Computed values

1. rhombohedral Bi₄Te₃S₃ (space group R3m), temperature: 600, bands: hse06, carriers: holes, doping: 19: perturbation theory (r²SCAN) ion-clamped dielectric constant passed to AMSET 16.7
2. tetragonal MnMg₃Te₄ (space group P4̄m2): DFT (r2SCAN) lowest optical phonon frequency ω_opt(Γ) 44 1/cm
3. HoVO3 (space group Pnma): r²SCAN+U cell volume per atom 11.1 A^3/atom [experiment: volume = 11.35 Å³/atom (diffraction)]
4. hexagonal LiBC (space group P6₃/mmc): DFT (r2SCAN) κL along a at 300 K (BTE, r2SCAN) 128.79 W/mK, κL along b at 300 K (r2SCAN, phonon BTE) 128.79 W/mK, phonon thermal conductivity along the c axis at 300 K from r2SCAN Boltzmann transport calculations 27.08 W/mK, κ-weighted median phonon MFP (r2SCAN, BTE, 300 K) 40.3 nm, mean κ_lat at 300 K with no phonon–isotope scattering (r2SCAN phonon BTE) 107.67 W/mK, four-phonon scattering fraction for heat-carrying modes at 300 K from the Boltzmann transport equation with r2SCAN 11.1 %
5. triclinic Te₂Se₃Br (space group P1̄): phonons at Γ and the response to a field (r²SCAN+rVV10) static dielectric constant εs (AMSET input) 41.7, effective polar optical phonon energy 14 meV
6. monoclinic NiCaAs₂O₇ (space group P2₁/c): r²SCAN+U largest site-resolved magnetic moment 1.70 μ_B, spontaneous magnetization 0.00 T, FM stabilisation energy against the most favourable competing order -5 meV per magnetic atom
7. rhombohedral AlSiP (space group R3m): hybrid DFT (HSE06) net magnetic moment μ 0.00 μB/atom
8. hexagonal InYO₃ (space group P6₃cm): strained cells' stresses (r²SCAN) input longitudinal modulus for the AMSET calculation 244 GPa
9. Ni3(AsO4)2 (space group Cmce), temperature: 300: hybrid DFT (HSE06) τ_4ph⁻¹/τ_tot⁻¹ for heat-carrying phonons at T = 300 K (HSE06, Boltzmann equation) 3.0 %, Λ at κ_cum/κL = 0.5 (HSE06 phonon BTE, 300 K) 68.5 nm
10. monoclinic ZnAg₂SiTe₃S (space group Cm): strained cells' levels (r²SCAN, without spin-orbit coupling) deformation potential Ξ of the conduction band 5.4 eV
11. rhombohedral Ni₆Ti₇ (space group R3̄m): DFT (r2SCAN) ΔEf -0.35 eV per atom
12. tetragonal Nb₄TaSr₂O₉ (space group P4/mmm): DFT (r2SCAN) ΔEf -2.82 eV per atom
13. double perovskite YBa₂SbO₆: hybrid DFT (HSE06) net magnetic moment μ 0.00 μB/atom
14. Sb2Te3 (space group Pnma), temperature: 600, bands: hse06, carriers: electrons, doping: 19: AMSET without the carriers' screening of phonons (r²SCAN's bands fitted to HSE06's, with spin-orbit coupling) intrinsic electron–polar-phonon scattering rate at 600 K 103.5 per ps, S (AMSET, ne = 10¹⁹ cm⁻³, T = 600 K) -385 μV/K
15. orthorhombic Sc₄GeTe₃ (space group Cmmm): the Boltzmann equation for a metal (on r²SCAN's electron-phonon coupling, with PBEsol's spin-orbit correction) electron λ_mfp (300 K, r2SCAN, any SOC correction applied) 6.4 nm, r2SCAN electron-phonon resistivity at 300 K, SOC-corrected where applicable 35.14 uOhm cm, r2SCAN square-wire resistivity ρ (w = 8 nm, T = 300 K, any SOC correction included) 52.7 uOhm cm, electron transport relaxation time τtr at 300 K (Drude model, r2SCAN, incl. any SOC correction) 13.6 fs, resistivity along the most resistive direction divided by that along the least resistive (r²SCAN, any spin-orbit correction included) 1.24, r2SCAN electron-phonon resistivity at 300 K in the lowest-resistivity direction, including any SOC correction 31.11 uOhm cm
16. In3Sb2Te (space group Immm), (011) surface: r²SCAN+rVV10 electron work function 4.62 eV
17. SrPd2As2 (space group I4/mmm): DFT (r2SCAN) G 38 GPa, modulus of elasticity 99 GPa
18. Ac3InS6 (space group Cmc21): hybrid DFT (HSE06) calculated minimum direct band gap 3.47 eV
19. rhombohedral BiAlCdTe (space group R3m): DFT-PBEsol K0 42 GPa
20. CaAl2Se4 (space group Cccm): r²SCAN+rVV10 K0 40 GPa
21. monoclinic Au₂PtMgO₄ (space group P2/m): hybrid DFT (HSE06) calculated bandgap 0.84 eV
22. rhombohedral In₃Cd₂Li₃ (space group R3m): DFT (r2SCAN) net magnetic moment μ 0.00 μB/atom
23. tetragonal PdHo₂SrO₅ (space group P4/mbm): hybrid DFT (HSE06) (remark: 4f levels left out) calculated minimum direct band gap 4.17 eV, calculated band gap with SOC 3.99 eV
24. monoclinic AlZnLa (space group C2/m): phonons alone in r²SCAN, at 300 K electron λ_mfp (300 K, r2SCAN, any SOC correction applied) 7.8 nm, phonon-limited electrical resistivity at 300 K 59.34 uOhm cm
25. monoclinic Nb₃Bi₄LiO₁₄ (space group C2/c): DD-r²SCANH with spin-orbit coupling Eg^dir − Eg (DD-r2SCANH) 0.06 eV
26. tetragonal Rh₂SrGe₂ (space group I4/mmm): DFT (r2SCAN) r2SCAN square-wire resistivity ρ (w = 8 nm, T = 300 K, any SOC correction included) 23.6 uOhm cm, electron transport relaxation time τtr at 300 K (Drude model, r2SCAN, incl. any SOC correction) 19.5 fs, phonon-limited resistivity at 77 K from the Ziman formula (r2SCAN, including any spin-orbit correction) 2.55 uOhm cm, plasma frequency (r2SCAN, with any SOC correction) 4.07 eV, (1/ρ)(dρ/dT) of the phonon-limited resistivity at 300 K in r2SCAN with any SOC correction 0.358 % per K, resistivity along the most resistive direction divided by that along the least resistive (r²SCAN, any spin-orbit correction included) 1.86
27. cubic Ga₃RuDy (space group Pm3̄m): DFT (r2SCAN) (remark: 4f moments left out) net magnetic moment μ 0.00 μB/atom
28. tetragonal AlHg₂CuSe₄ (space group I4̄), temperature: 300, mass of: Hg, mass: 112.4: Boltzmann equation in the hybrid HSE06, with Hg's mass set to 112.4 average lattice thermal conductivity at 300 K from the Boltzmann transport equation (HSE06, mass of one element changed) 1.51 W/mK, lattice thermal conductivity along the most conductive direction at 300 K from the Boltzmann transport equation (HSE06, atomic mass of one element changed) 1.51 W/mK, HSE06 Boltzmann-transport lattice thermal conductivity κl along the poorest-conducting direction at 300 K after mass substitution on one element 1.49 W/mK, κph along the most conductive direction divided by κph along the least conductive at 300 K (Peierls–Boltzmann equation, HSE06, one element's mass artificially changed) 1.02, average isotopically pure lattice thermal conductivity at 300 K (BTE, HSE06, atomic mass of one element changed) 1.51 W/mK, HSE06-BTE average phonon linewidth normalized by frequency at 300 K with mass substitution on one element 4.75 %
29. orthorhombic MgSiAsP (space group I2₁2₁2₁): r²SCANh ΔEf -0.48 eV per atom
30. B-type Lu₂O₃: DD-r²SCANH with spin-orbit coupling Eg^dir − Eg (DD-r2SCANH) 0.03 eV
31. orthorhombic RhNiSr (space group Imma): DFT (r2SCAN) (remark: the magnetic order is undecided) net magnetic moment μ 0.00 μB/atom
32. cubic SnZnNi (space group F4̄3m): r²SCAN+rVV10 ΔEf -0.17 eV per atom